Calculated properties

[DFT (r2SCAN)] OsB2 (space group No. 194): density = 12.98 g cm⁻³, average nearest-neighbor distance = 1.977 Å, a = 2.930 Å, c = 7.292 Å, mean distance between the osmium site and the 8 closest atoms = 2.217 Å; vs measured: a = 2.916, c = 7.376 Å (powder X-ray diffraction); OsB2 (orthorhombic, Pmmn): density 12.83 g/cm³ (theoretical density)
[DFT (r2SCAN)] YNi2SiP (space group No. 107): density = 6.166 g cm⁻³, average nearest-neighbor distance = 2.418 Å, a = 3.888 Å, c = 9.456 Å, mean distance between the nickel site and the 4 closest atoms = 2.278 Å